Computed values

| Crystal | Space group | Method | Maximum Pourbaix decomposition energy at pH 13 from −0.7 to 0.7 V [eV atom⁻¹] |
|---|---|---|---|
| IrSbTe | Pca21 | a Pourbaix diagram (r²SCAN+rVV10, with tabulated energies of ions and oxides) | 0.76 |
| Ir5Sb3Te5Se2 | Cm | a Pourbaix diagram (r²SCAN+rVV10, with tabulated energies of ions and oxides) | 0.70 |